Simulation summary

Q: What does r²SCAN+rVV10 give for weberite Cd2Sb2O7?
A: The density is 7.11 g/cm³, the energy above competing phases is 12 meV/atom and the cohesive energy is 4.16 eV/atom.

Task: estimate the r²SCAN+rVV10 result for Cs2KH3 in P4/mmm.
Answer: calculated least direct gap 3.15 eV

Q: What does r²SCAN+rVV10 give for cubic perovskite CsCdBr3 in Pm-3m?
A: The magnetic moment is 0.00 μB/atom.

Task: estimate the r²SCAN result for ErNiSi2 in No. 63 (remark: 4f moments left out).
Answer: magnetic moment 0.00 μB/atom

Q: What does r²SCAN give for Th2CN in No. 166?
A: The density is 11.05 g/cm³, the energy above competing phases is -21 meV/atom, the cohesive energy is 7.17 eV/atom and the states at Fermi level is 0.31 per eV per atom.

Q: What does r²SCAN give for scheelite-type AgTcO4?
A: The calculated band gap is 1.72 eV.

Task: estimate the r²SCAN with spin-orbit coupling result for CsSnI3 in Cmcm.
Answer: spin splitting at the valence edge in r2SCAN 0.000 meV, Rashba coefficient of the valence edge in r2SCAN 0.00 eV Å, spin splitting at the conduction edge in r2SCAN 0.000 meV, Rashba coefficient of the conduction edge in r2SCAN 0.00 eV Å and valley splitting of the valence edge in r2SCAN 0.000 meV

Task: estimate the r²SCAN result for CaSm4Pd2Sb in No. 140.
Answer: formation energy -0.83 eV/atom

Q: What does r²SCAN give for K2SrBr3Cl in No. 81?
A: The volume is 31.2 Å³/atom.

Task: estimate the r²SCAN result for NaSiBO4 in No. 82.
Answer: volume 10.7 Å³/atom
When NaSiBO4 (P63) is measured, the volume is 10.25 Å³/atom (diffraction).

Q: What does r²SCAN give for AuCu3-type TbAl3?
A: The volume is 19.1 Å³/atom.

Q: What does r²SCAN give for 4H-SiC with aluminum and tin doping concentrations of 10^19.58 and 10^17.2 cm^-3, respectively, grown at 1950 °C, an anion share of 0.5 and a hydrogen pressure of 10^−1 bar (remark: hydrogen from H2 or its compound with the anion, whichever gives it the lower chemical potential)?
A: The log10 of the holes per cm³ is 18.84, the log10 of the compensating charge per cm³ is 14.64 and the supersaturation is 0.341 eV.

Task: estimate the r²SCAN result for LaScO3 in No. 74.
Answer: shear modulus 82 GPa and Young's modulus 212 GPa

Task: estimate the LDA result for K4PbF6 in No. 167 (compare: mixture).
Answer: volume in LDA 17.65 Å³ per atom and formation energy in LDA -2.741 eV per atom

Task: estimate the HSE06+D3 result for TaOF2 in No. 65.
Answer: formation energy -2.82 eV/atom

Task: estimate the BEEF-vdW result for a hydrogen interstitial defect (H(i)) in Sc2MgZrAs4 in No. 139.
Answer: binding energy of one added H atom -1.17 eV, volume that one added H atom takes up 2.7 Å³ and change of the cell's net moment with one H atom added 0.00 μB

Q: What does r²SCAN give for a neutral vacant oxygen site (VO) in Ra2FeNbO6 in No. 139 (O-rich limit)?
A: The formation energy is 3.36 eV.

Q: What does r²SCAN give for Rh6AgGe3Sb in P-6m2?
A: The magnetic moment is 0.00 μB/atom.

Task: estimate the PBEsol result for InP: the InP(110) surface with 2 O and 2 H added, and 3 In removed, structure 99c928.
Answer: energy from the start -2.70 eV

Q: What does r²SCAN+rVV10 give for TlSnBr3 in Cmcm?
A: The magnetic moment is 0.00 μB/atom.

Task: estimate the PBEsol result for Mg in the Al matrix at 245 °C.
Answer: exchange barrier 0.441 eV, solute's relaxation volume 4.80 Å³ and attempt frequency 5.43 THz

Q: What does r²SCAN+rVV10 give for PbSnF8 in No. 119?
A: The magnetic moment is 0.00 μB/atom.

Q: What does HSE06+D3 give for ZrZnPN in No. 156?
A: The volume is 15.1 Å³/atom.

Q: What does r²SCAN give for SiC: 4H-SiC with 3 O added, structure acf5cb?
A: The energy from the start is -1.44 eV.

Task: estimate the r²SCAN result for RhCu2Be2 in No. 123.
Answer: volume 10.5 Å³/atom

Task: estimate the r²SCAN result for Rb2Mo2O7 in No. 15.
Answer: volume 19.5 Å³/atom
In the lab, Rb2Mo2O7 (Ama2) shows a volume of 17.76 Å³/atom (293 K, diffraction).

Q: What does r²SCAN give for CaMo6S8 in R-3?
A: The density is 5.17 g/cm³, the cohesive energy is 5.00 eV/atom and the states at Fermi level is 0.681 per eV per atom.

Q: What does r²SCAN give for the (210) surface of RhZn in Pm-3m?
A: The work function is 4.46 eV.

Task: estimate the r²SCAN+rVV10 result for antiperovskite Sc3InN.
Answer: magnetic moment 0.00 μB/atom

Task: estimate the DD-RSH-CAM with spin-orbit coupling result for matlockite (PbClF).
Answer: calculated excess of the least direct gap over the band gap by DD-RSH-CAM 0.13 eV

Q: What does r²SCAN give for delafossite YCuO2 in No. 166?
A: The density is 5.00 g/cm³ and the cohesive energy is 6.02 eV/atom.

Task: estimate the rev-vdW-DF2 result for Cs5PtTe in No. 160.
Answer: formation energy -0.42 eV/atom